First-principles data

We ran MS2 on Li<sub>7</sub>Pt<sub>2</sub> (space group P-31m, no. 162) and found that its calculated band gap is 0.00 eV.
We ran MACE-MPA-0 (machine-learned potential) on V<sub>4</sub>Mn<sub>3</sub> (space group R-3m, no. 166) and found that its energy of formation is -0.26 eV per atom.
When Pb<sub>2</sub>LiCuS<sub>2</sub>F<sub>2</sub> (space group P-4m2, no. 115) ((001) plane strained biaxially by -3.6%, remaining dimensions unchanged) is calculated with PBE0-1/3, the calculated band gap is 3.36 eV.
When ordered In<sub>0.6</sub>Al<sub>0.4</sub>P<sub>0.2</sub>Sb<sub>0.8</sub> (space group C2, no. 5) (-3% equibiaxial strain in (001)) is calculated with SCAN (remark: doubtful), the mean electron mass is 0.15 electron masses.
When epsilon-tellurium(IV) iodide (-2.4% equibiaxial strain in (001)) is calculated with SevenNet-0+D3(BJ) (machine-learned potential), the volume is 40.4 Å³ per atom.
We ran HSE06 hybrid DFT on MgZr<sub>3</sub>N (space group Pm-3m, no. 221) and found that its density of states within about 0.2 eV of the Fermi level is 0.346 states/eV per atom.
When V<sub>2</sub>Mn<sub>3</sub>Au (space group P6<sub>3</sub>/mmc, no. 194) is calculated with r2SCAN meta-GGA, the bulk modulus is 241 GPa.
When Co3Ni (space group P-6m2) (+1% biaxial strain in the (0001) plane) is calculated with rSCAN, the density of states within about 0.2 eV of the Fermi level is 0.777 states/eV per atom, the mean Fermi velocity is 3.643 10⁵ m/s, the spin polarisation near the Fermi level is -67.15 %, the largest spin moment on one atom is 1.822 μB, the energy relative to the unstrained cell is 3.150 meV/atom and the mean in-plane stress, positive in tension is 4.479 GPa.
We ran PET-OMat-S (machine-learned potential) on AlB<sub>3</sub>N<sub>4</sub> (space group Amm2, no. 38) and found that its volume is 7.4 Å³ per atom.
When L12 PuPt<sub>3</sub> is calculated with AM05 (remark: doubtful), the volume is 17.0 Å³ per atom. Experimentally, it has a volume of 17.29 Å³/atom (diffraction).
We ran HSE06+D3(BJ) on C8H7BrO2Ru (space group P-1) (at 4 GPa) and found that its volume is 9.7 Å³ per atom. When C8H7BrO2Ru (P-1) at ambient pressure is measured, the volume is 12.71 Å³/atom (298 K, diffraction).
We ran WC on Zr<sub>2</sub>CrHf<sub>2</sub>Mn (space group Cmcm, no. 63) and found that its density of states within about 0.4 eV of the Fermi level is 1.133 states/eV per atom.